intermetallic Sr2Ag3In (Cm, No. 8), pressurized to 3 GPa by DFT (r2SCAN) (remark: without LO-TO splitting) => highest-frequency Γ mode without LO–TO splitting 154 cm-1
LaAgCdAs2 (P3m1), on the lattice of LaAgCdP2 by DFT-PBEsol (remark: without LO-TO splitting) => highest-frequency Γ mode without LO–TO splitting 202 cm-1
intermetallic Nb4V3Mo2 (P-3m1, No. 164) by DFT (r2SCAN) (remark: without LO-TO splitting) => highest-frequency Γ mode without LO–TO splitting 253 cm-1
Zn2Mg2S3Te (Amm2, No. 38), uniaxial strain ∥ [010]: -3.6% by DFT-PBEsol (remark: without LO-TO splitting) => highest-frequency Γ mode without LO–TO splitting 391 cm-1
iridium pernitride (P21/c, No. 14), biaxially strained by -1.2% in the (010) plane by hybrid DFT (HSE06) (remark: without LO-TO splitting) => highest-frequency Γ mode without LO–TO splitting 1008 cm-1
Cs2NbF4 (I4/mmm) by DFT-PBEsol (remark: without LO-TO splitting) => highest-frequency Γ mode without LO–TO splitting 454 cm-1
SrHg2In2 (I4/mmm) by DFT (r2SCAN) (remark: without LO-TO splitting) => highest-frequency Γ mode without LO–TO splitting 125 cm-1
titanium bismuth telluride TiBiTe2 (P-6m2, No. 187) by PET-OMat-S (machine-learned potential) (remark: without LO-TO splitting) => highest-frequency Γ mode without LO–TO splitting 296 cm-1
chromium boride CrB3 (R-3m, No. 166) by hybrid DFT (HSE06) (remark: without LO-TO splitting) => highest-frequency Γ mode without LO–TO splitting 1028 cm-1
Rb2CdF2Cl2 (I4/mmm) by DFT-PBEsol (remark: without LO-TO splitting) => highest-frequency Γ mode without LO–TO splitting 311 cm-1
Rh2CdHg3 (Cmmm), -1.5% uniaxial strain along [010] by DFT-PBEsol (remark: without LO-TO splitting) => highest-frequency Γ mode without LO–TO splitting 169 cm-1
L21 AlCo2Mn, biaxially strained by +2.4% in the (111) plane by DFT (r2SCAN) (remark: without LO-TO splitting) => highest-frequency Γ mode without LO–TO splitting 359 cm-1
intermetallic Ni2AuGa (P4/mmm, No. 123) by hybrid DFT (HSE06) (remark: without LO-TO splitting) => highest-frequency Γ mode without LO–TO splitting 238 cm-1
hexagonal iron germanide, biaxially strained by -3% in the (10-10) plane by MACE-MPA-0 (machine-learned potential) (remark: without LO-TO splitting) => highest-frequency Γ mode without LO–TO splitting 356 cm-1 [lab value: unstrained FeGe (cubic B20, P213): highest zone-centre phonon 290 cm⁻¹ (single crystal, far-infrared reflectivity)]
Au2Cs6IBr3 (C2, No. 5) by DFT-PBEsol (remark: without LO-TO splitting) => highest-frequency Γ mode without LO–TO splitting 86 cm-1
intermetallic LiPtGa (P63/mmc, No. 194), lattice parameters set to ZrPtGa values by DFT-PBEsol (remark: without LO-TO splitting) => highest-frequency Γ mode without LO–TO splitting 332 cm-1